First-principles data

RbCu3OSe [P3m1] / PBEsol / lowest optical-branch frequency at the BZ center (negative for an imaginary mode) 59.13 1/cm
ordered In0.2Al0.8N [R3m] / MS0 / ΔEf -1.14 eV/atom
Mo2WSe2Te4 [P3m1], +1% (0001) biaxial strain / LDA / calculated VBM–CBM gap 0.55 eV
TiTe2 [P63mc] / LDA / lowest optical-branch frequency at the BZ center (negative for an imaginary mode) 25.33 1/cm
ZnPt2CaSr [Imm2] / PBEsol / ΔEf -0.78 eV/atom
Ag2ZnTiS3Te [Cm] / MACE-MPA-0+D3(BJ) (machine-learned potential) / lowest optical-branch frequency at the BZ center (negative for an imaginary mode) 47.66 1/cm
AlSbAs2 [Cm] / HISS (remark: doubtful) / mean magnitude of the group velocity on the Fermi surface 12.05 10⁵ m/s
Ga4AlSb3As2 [Imm2] / r²SCAN / hole conductivity effective mass (directional harmonic mean) 0.102 m₀
Al2Ni3Ca [P6/mmm] / HSE06 / average volume per atom 15.0 A^3/atom
Y2O2ClBr [P4mm] / SOGGA / static k value 14.9
ZnAu2Ni [Pmmm] / HSE06 / calculated VBM–CBM gap 0.00 eV
Cu3Pd [Cmcm], fixed PdZn3 cell / r²SCAN / electron-phonon resistivity at 300 K 5.0 μΩ-cm
ZrSiSe [P4/nmm] / PBEsol / average volume per atom 18.1 A^3/atom; vs observed: volume 18.30 Å³/atom (diffraction)
CaSrSb [I4/mmm], under 4 GPa / LDA+SOC / average volume per atom 29.1 A^3/atom
Al4Ga3P7 [I-4m2] / HSE06 / ΔEf -0.64 eV/atom
AlGa2BSb4 [I-42m] / PBEsol / S-wave velocity of the polycrystalline material 2.651 km/s / Debye temperature ΘD from the average sound velocity 297.2 K
TiAgCu [I4mm] / BEEF-vdW / lowest optical-branch frequency at the BZ center (negative for an imaginary mode) 157.2 1/cm
Ga4Au4Sc2YLa [C2/m] / LDA / density of states within about 0.4 eV of the Fermi energy 0.564 states/eV per atom
K2PF5 [I4mm] / r²SCAN / theoretical density 2.619 g/cm3 / average distance from each atom to its closest neighbor 2.026 Å / a-axis lattice constant 5.886 Å / unit-cell parameter c 7.474 Å / average F-site bond length (first coordination sphere) 1.796 Å
Ni4Nb4Si3Ge [I4mm] / r²SCAN / ΔEf -0.66 eV/atom
Zn4CdSTe4 [Imm2] / SG4 / ΔEf -0.40 eV/atom
AlB2-type ScB2, +1.6% (0001) biaxial strain / PBEsol / average volume per atom 10.1 A^3/atom; vs observed: unstrained ScB2 (P6/mmm): volume 10.08 Å³/atom (diffraction)
epsilon-Cu3Sn [Pmmn], +0.8% biaxial strain in the (001) plane / r2SCAN-L / density of states within about 0.2 eV of the Fermi energy 0.265 states/eV per atom
Ag3TaSSe3 [R3m] / r2SCAN+D3(BJ)-ATM / calculated direct band gap 2.361 eV